Computed values

* orthorhombic Mg2Si (space group No. 62): r2SCAN meta-GGA a-axis resistivity at 300 K 47 μΩ cm, ρ_b(300 K) 56 μΩ cm, c-axis resistivity at 300 K 83 μΩ cm
* hexagonal MnCu4In (space group No. 186): DFT (PBEsol) a-axis resistivity at 300 K 16 μΩ cm, c-axis resistivity at 300 K 26 μΩ cm
* tetragonal WSi2: r2SCAN meta-GGA a-axis resistivity at 300 K 12 μΩ cm, c-axis resistivity at 300 K 8.2 μΩ cm; vs expt.: resistivity = 14.3 μΩ cm (alpha, tetragonal MoSi2-type, single crystal, in the basal plane, 300 K, four-probe resistivity), resistivity = 12.9 μΩ cm (single crystal, along c, 293 K)
* LaPd6Si4 (space group P-6m2): r2SCAN meta-GGA a-axis resistivity at 300 K 41 μΩ cm, c-axis resistivity at 300 K 22 μΩ cm
* cubic MnIr3 (space group No. 221): DFT (PBEsol) a-axis resistivity at 300 K 18 μΩ cm, c-axis resistivity at 300 K 24 μΩ cm
* tetragonal ZrNi2Si2 (space group No. 139): r2SCAN meta-GGA a-axis resistivity at 300 K 16 μΩ cm, c-axis resistivity at 300 K 8.6 μΩ cm
* trigonal Zr6O (space group No. 162): r2SCAN meta-GGA a-axis resistivity at 300 K 78 μΩ cm, c-axis resistivity at 300 K 33 μΩ cm
* tetragonal ThOs2Si2 (space group No. 139): r2SCAN meta-GGA a-axis resistivity at 300 K 33 μΩ cm, c-axis resistivity at 300 K 14 μΩ cm